## TiAuCl6 in P-1, using the ZrAuCl6 cell parameters
rVV10 results
magnetic moment per atom: 0.10 μB/atom

## copper metasilicate in Pmma
r2SCAN+SOC results
remark: not the ground state
magnetic moment per atom: 0.20 μB/atom

## Co2FePb in Fm-3m
r²SCAN results
magnetic moment per atom: 1.50 μB/atom

## TiAu5 in Cmmm
PBEsol+SOC results
magnetic moment per atom: 0.10 μB/atom

## Ni3Pd in I4/mmm
HSE06 results
magnetic moment per atom: 0.78 μB/atom
lab value: Ni0.75Pd0.25 (alloy, Fm-3m): saturation moment per atom 0.59 μB

## EuAgSeF in P4/nmm, +3% strain applied along the [110] axis
PBEsol results
magnetic moment per atom: 1.74 μB/atom

## BaMn2Sb2 in I4/mmm, uniaxial strain ∥ [100]: +3%, transverse dimensions constant
HSE06 results
remark: not the ground state
magnetic moment per atom: 1.98 μB/atom

## TiAgSn in F-43m, using the ScAgSn cell parameters
rev-vdW-DF2 results
magnetic moment per atom: 0.25 μB/atom

## Na3VH6 in R-3
revTPSS results
magnetic moment per atom: 0.20 μB/atom

## MnCd3O4 in Pmmm
HSEsol results
remark: not the ground state
magnetic moment per atom: 0.62 μB/atom

## L12 Ni3Co, biaxial ε∥ = +2.4%, (001) plane
r²SCAN results
remark: doubtful: the cells may be in different spin or electronic states, so their differences needn't come from the stated change
magnetic moment per atom: 1.05 μB/atom
lab value: unstrained Co0.25Ni0.75 (alloy, Fm-3m): saturation moment per atom 0.89 μB

## nickel tungstate in P2/c, biaxial ε∥ = +2%, (001) plane
r2SCAN+rVV10 results
remark: not the ground state
magnetic moment per atom: 0.33 μB/atom

## rhombohedral vanadium sesquioxide, ε_biax = -3% in the (10-10) plane, all other strains zero
PBEsol+SOC results
magnetic moment per atom: 0.41 μB/atom

## Mn3FeAg2Al6 in I4mm
PBEsol results
magnetic moment per atom: 0.54 μB/atom

## MnAg2AuS4 in I-42m, ε_biax = +1% in the (001) plane, all other strains zero
r2SCAN+rVV10 results
magnetic moment per atom: 0.27 μB/atom

## Fe2RuCo3Ga6 in C2/m
PBEsol results
magnetic moment per atom: 0.02 μB/atom